{"compound": "beta-germanium(IV) nitride", "space_group": "P6_3/m", "method": "r2SCAN", "κL along a at room temperature (BTE, r2SCAN) [W/(m·K)]": 38.96, "lattice contribution to the thermal conductivity along b at room temperature (Boltzmann transport, r2SCAN meta-GGA) [W/(m·K)]": 38.96, "r2SCAN BTE lattice thermal conductivity along c at room temperature [W/(m·K)]": 104.31, "Λ50 at room temperature (phonon BTE, r2SCAN) [nm]": 92.0, "average lattice thermal conductivity κL at room temperature without isotope scattering (Boltzmann transport equation, r2SCAN) [W/(m·K)]": 70.32, "Γ_4ph/Γ_total of heat-carrying phonons at room temperature (r2SCAN, BTE) [%]": 6.0}
{"compound": "orthorhombic MgAlON", "space_group": "Pca2_1", "method": "r2SCAN", "formation energy [eV per atom]": -2.22}
{"compound": "cubic Sc4C3 (211) surface", "space_group": "I-43d", "method": "r2SCAN", "remark": "may be polar", "surface energy [J/m²]": 1.96}
{"compound": "cubic cerium dioxide", "method": "r2SCAN", "magnetic moment per atom [μB per atom]": 0.00}
{"compound": "tetragonal BaAg4Te3", "space_group": "P4/mmm", "method": "r²SCAN+rVV10", "formation energy [eV per atom]": -0.56}
{"compound": "hexagonal Ta5N6", "space_group": "P6_3/mcm", "method": "r2SCAN", "average volume per atom [A^3/atom]": 11.0, "measured": "volume 10.92 Å³/atom (diffraction)"}
{"compound": "triclinic LaBi7Ti6O24", "space_group": "P1", "method": "an independent-particle absorption spectrum (r²SCAN, shifted to HSE06's gap)", "calculated offset of the absorption edge above Eg [eV]": 0.46, "birefringence (λ = 589 nm)": 0.056, "refractive index at a wavelength of 589 nm": 2.40}
{"compound": "hexagonal Ba3(BO3)As", "space_group": "P6_3/mmc", "method": "r²SCAN+rVV10", "calculated density [g/cm^3]": 4.99, "E_compound − E_competing phases [meV per atom]": -43, "cohesive energy per atom [eV per atom]": 5.65}